Calculated properties

At the TPSS level, Cu2PdSn (space group P21/m) (ε_biax = +0.5% in the (001) plane) shows a density of electronic states g(E) within roughly 0.2 eV on either side of the Fermi level of 0.353 states/eV per atom.
At the SevenNet-0 (machine-learned potential) level, AsOSbZn (space group P4/nmm) (remark: without LO-TO splitting) shows a top zone-centre optical mode of 243 1/cm.
At the DFT (PBEsol) level, As2In6P3Sb (space group P-4m2) shows a length of lattice vector a of 4.275 angstrom, a unit cell dimension c of 18.11 angstrom, a density of 5.284 g cm⁻³, a nearest-neighbor distance averaged over all atoms of 2.593 angstrom, a shortest center-to-vertex distance in the P coordination polyhedron of 2.568 angstrom and a first-shell P bond distance (max.) of 2.570 angstrom.
According to PET-OMat-S (machine-learned potential), tetragonal BaO2 (space group I4/mmm) has an atomic volume of 17.3 Å3/atom. Measurements on it find a volume of 16.52 Å³/atom (diffraction).
According to DFT-LDA, ordered SnS0.25Se0.75 (space group Pm) (at 2 GPa) (remark: doubtful) has a harmonic mean of the directional hole effective masses of 0.193 m_e.
According to r2SCAN meta-GGA, RuCoNi2Al5 (space group Pmm2) (at 16 GPa) (remark: doubtful) has a magnetic moment of 0.33 μB/atom.
At the DFT (PBE) level, MoO8TaV2 (space group Cmmm) shows a length of lattice vector a of 6.607 angstrom, a cell parameter along the b axis of 6.720 angstrom, a unit cell dimension c of 5.935 angstrom, a density of 6.387 g cm⁻³, a nearest-neighbor distance averaged over all atoms of 1.982 angstrom and a shortest center-to-vertex distance in the Mo coordination polyhedron of 1.970 angstrom.
According to DFT-LDA, F6MnSi (space group P4/mmm) has a density of electronic states g(E) within roughly 0.2 eV on either side of the Fermi level of 0.096 states/eV per atom, a spin polarization P close to the Fermi level of 34.39 % and a maximum site-projected spin moment of 4.501 μB.